DFT results

BiSbTe3 (R3m), sheet, 1 layer
functional: PBEsol+D3
calculated smallest direct gap: 1.014 eV

Mn2PdAgAs2 (P-4m2), (001) slab, t_film = 6.5 Å
functional: PET-OMat-S (machine-learned potential)
remark: not the ground state
surface energy: 0.5 J/m²

Cd2STe (P3m1), (11-20) slab, t_film = 8.6 Å
functional: HSE06 hybrid DFT
calculated smallest direct gap: 2.474 eV

Mg2AsI (R3m)
functional: DFT (PBEsol)
lattice constant a: 4.420 Å
lattice constant c: 22.13 Å
density: 3.332 g/cm³
mean distance to the nearest neighbour: 2.609 Å
shortest distance between two atoms: 2.470 Å

Sn2SbCl (R-3m)
functional: WC
volume: 29 Å³ per atom

HgV6Ge (Pm-3), neutral Ge_{Hg} defect, relative to the pure elements, supercell of 32 atoms
functional: DFT (PBEsol)
formation energy: -2.5 eV

Al2AsSb (P3m1), (11-20) slab, t_film = 6.3 Å
functional: PBE+D3
calculated smallest direct gap: 0.854 eV

half-Heusler yttrium platinum bismuthide, neutral v_{Y} defect, relative to the pure elements, supercell of 24 atoms
functional: PET-OMat-S+D3(BJ) (machine-learned potential)
formation energy: 4.4 eV

columbite titanium dioxide, (010) slab, t_film = 11.0 Å
functional: revPBE
electron affinity: 4.3 eV
experimental value: TiO2 (rutile, P42/mnm): electron affinity 3.9 eV (approximate)

Hf2PS2Cl (Pm), sheet, 2 layers thick
functional: HSE06@PBE
remark: doubtful
electron affinity: 4.9 eV

PtAl (P4/mmm), (101) surface, 12.8 Å film
functional: DFT (PBE)
work function: 4.9 eV

CoFe3 (Pmma)
functional: EAM (force field)
bulk modulus: 179 GPa

cinnabar-type HgSe (P3121)
functional: r2SCAN+rVV10
calculated band gap: 1.2 eV
experimental value: HgSe (F-43m): band gap 0.0 eV (zero-gap material)

ZrCaSb2 (R-3m), (11-20) slab, t_film = 6.3 Å
functional: DFT (PBE)
density of states within about 0.2 eV of the Fermi level: 0.905 states/eV per atom

Sn4Ge3 (C2/m)
functional: DFT (PBEsol)
remark: doubtful: it includes the strain energy of another functional's geometry
formation energy: 0.1 eV per atom

MoTaS4, P_{S} defect (next to 1 Mo and 2 Ta) in a sheet, 6.25% P-doped
functional: DFT (PBE)
remark: doubtful
work function: 5.9 eV

Ni4MoTi (C2/m), (110) slab, t_film = 10.1 Å
functional: r2SCAN meta-GGA
density of states within about 0.2 eV of the Fermi level: 0.748 states/eV per atom

MgGe5O6, sheet
functional: DFT (PBEsol)
remark: doubtful
ionization energy: 5.4 eV

Al2Ru (I4/mmm), Ag_{Ru} defect, biaxial ε_∥ = -0.5% on (001), doping level 1/9
functional: DFT (PBEsol)
remark: doubtful: the moment doesn't fit the electron count, so bands are partly filled on this k-mesh
net spin moment of the cell: 0.592 μB
largest spin moment on one atom: 0.077 μB

spinel zinc gallate (Fd-3m), Cu_{Zn} defect, on 1 of 4 sublattice sites
functional: PBEsol0
calculated widest gap near the Fermi level: 2.146 eV
calculated gap between filled and empty levels: 0.000 eV
net spin moment of the cell: 1 μB
largest spin moment on one atom: 0.640 μB

Ga5AlN6 (P31m)
functional: DFT (PBEsol)
volume: 11 Å³ per atom

γ-gallium selenide, sheet, layer number N = 1
functional: HSE06@PBE
calculated band gap: 2.9 eV
experimental value: GaSe (R3m): band gap 2.3 eV (film, doped, 3 layers, 77 K, Scanning tunnelling spectroscopy)

monoclinic GaInO3 (C2/m), (100) slab, t_film = 6.3 Å
functional: DFT (PBE)
ionization energy: 6.7 eV

orthorhombic lanthanum lutetium oxide, (001) slab, t_film = 5.8 Å
functional: PBE+D3(BJ)
ionization energy: 5.0 eV